Na2HgSnTe4 in I-4; hybrid DFT (HSE06); theoretical bandgap energy: 1.65 eV
BaC$_{2}$O$_{2}$N$_{2}$ in R-3, no. 148; r²SCAN+rVV10; mean refractive index change per unit pressure: 13.33 10⁻³ per GPa; largest longitudinal-mode acousto-optic figure of merit: 10.71 10⁻¹⁵ s³/kg; max. Brillouin FOM (n⁷p²/ρv): 306.7 10⁻⁹ m² s/kg
epsilon-NbN in P6$_{3}$/mmc, no. 194; linear response in PBEsol; λ$_{e}$-ph: 0.14; vs experiment: NbN (Fm-3m): electron–phonon coupling constant 0.906 (by McMillan's formula)
AlPaTiO$_{6}$ (aluminum protactinium titanium oxide) in P312, no. 149; r²SCAN, of the electrons alone, at long wavelengths; index of refraction: 2.262; birefringence: 0.028
LiMgZn$_{3}$P$_{3}$ (lithium magnesium zinc phosphide) in Cm, no. 8; DFT (r2SCAN); formation enthalpy: -0.52 eV/atom
Ba$_{2}$PdTiO$_{6}$ (barium palladium titanium oxide) in Fm-3m, no. 225; DFT (r2SCAN); magnetic moment: 0.00 μB per atom
Sb$_{2}$O$_{6}$S in C2, no. 5, orbitals: O S Sb; r²SCAN+D4; theoretical ΔE (lowest direct gap − fundamental gap, free-standing 1L): 0.16 eV; single-layer E$_{vac}$ − E$_{VBM}$ (E$_{vac}$ − E$_{F}$ for a metal): 6.60 eV; vacuum-level shift from one side of a freestanding layer to the other: 0.00 eV; theoretical band gap increase from bulk to freestanding monolayer: 0.64 eV; net sheet magnetisation of a free-standing layer: 0 μB per nm²
K$_{2}$Ga$_{2}$Al$_{3}$F$_{13}$ (potassium gallium aluminum fluoride) in C2/m, no. 12; hybrid DFT (HSE06); theoretical direct band gap: 3.49 eV
Cu$_{2}$SnS$_{2}$ (copper tin sulfide) in P-3m1, no. 164; DFT (r2SCAN); formation enthalpy: -0.23 eV/atom
Na$_{3}$ON$_{3}$ in R-3m, no. 166; hybrid DFT (HSE06); theoretical bandgap energy: 3.73 eV
ZrBr$_{2}$Cl$_{2}$ in Cmmm, no. 65; r²SCAN+rVV10; theoretical bandgap energy: 1.94 eV
Zr3NbBe3Si3 in Amm2; DFT (r2SCAN); volume: 15.0 Å³ per atom